RPBE gives CuAl3 [#12] (+2.4% [100] uniaxial strain) a volume of 15.4 Å³ per atom.

In the lab, unstrained AgF (Fm-3m) shows a volume of 14.89 Å³/atom (diffraction). MACE-MPA-0 (machine-learned potential) predicts that rock-salt AgF ((110) in-plane biaxial strain of +0.5%) has a volume of 16.0 Å³ per atom.

DFT-LDA gives vacancy-ordered double perovskite Cs2SnBr6 [#225] a volume of 31.9 Å³ per atom.

GGA-PBEsol predicts that Cd3Hg2Se5 [#119] ((110) in-plane biaxial strain of -3.6%) has a volume of 27.9 Å³ per atom.

GGA-PBEsol gives W2MoO9 [#65] ((010) in-plane biaxial strain of -1.5%) a volume of 14.6 Å³ per atom.

GGA-PBE gives Mn2PI [#8] a volume of 21.6 Å³ per atom.

In experiments on unstrained V3Si (Pm-3n), the volume is 13.03 Å³/atom (diffraction). PET-OMat-S (machine-learned potential) gives A15 V3Si ((001) in-plane biaxial strain of +3%) a volume of 13.4 Å³ per atom.

GGA-PBEsol gives Hg4SeTe2S [#39] a volume of 30.7 Å³ per atom.

GGA-PBE predicts that Zr5SiN8 [#166] has a volume of 12.9 Å³ per atom.

In experiments on unstrained MoS2 (R3m), the volume is 17.61 Å³/atom (diffraction). GFN1-xTB (tight binding) predicts that 3R-MoS2 [#160] ((0001) in-plane biaxial strain of +0.75%) (remark: doubtful: it relaxed to a cell whose proportions differ from the given one's by over 8%) has a volume of 18.0 Å³ per atom.

GGA-PBEsol gives CdMnZnS3 [#44] (remark: not the ground state) a volume of 21.6 Å³ per atom.

GGA-PBEsol predicts that LuNbS4 [I-4m2] (at 3 GPa) has a volume of 21.4 Å³ per atom.

PET-MAD-S 1.6 (machine-learned potential) predicts that Cd2SSe [#156] has a volume of 27.0 Å³ per atom.

PET-OMAD-S+D3(BJ) (machine-learned potential) predicts that HfPtS2Se2 [#6] has a volume of 19.6 Å³ per atom.

r2SCAN+rVV10 predicts that Cs2NaCoF6 [#166] has a volume of 16.5 Å³ per atom.

Experiment gives HfGeO4 (I41/a) a volume of 10.34 Å³/atom (diffraction). GGA-PBE gives HfGeO4 [Cmmm] a volume of 11.3 Å³ per atom.

GGA-PBEsol predicts that ScGaN2 [Imma] has a volume of 10.4 Å³ per atom.

PET-MAD-S 1.6 (machine-learned potential) gives MgZrRuIn [#99] a volume of 19.2 Å³ per atom.

r2SCAN meta-GGA gives cubic perovskite SrTaO3 [Pm-3m] a volume of 13.2 Å³ per atom.

Experiment gives LaHg2 (P6/mmm) a volume of 25.83 Å³/atom (diffraction). GGA-PBEsol gives LaHg2 [P6/mmm] a volume of 25.3 Å³ per atom.

GGA-PBE gives MoTiN2 [P4/mmm] a volume of 9.9 Å³ per atom.

r2SCAN meta-GGA predicts that Sn2Zn3As2O2 [#139] has a volume of 17.0 Å³ per atom.

Experimentally, Sr2MnMoO6 (P21/c) at ambient pressure has a volume of 12.81 Å³/atom (diffraction). GGA-PBEsol predicts that Sr2MnMoO6 [#225] (at 2 gigapascals) has a volume of 11.3 Å³ per atom.

GGA-PBE gives In3AlP3As [#38] (at 2 gigapascals) a volume of 20.1 Å³ per atom.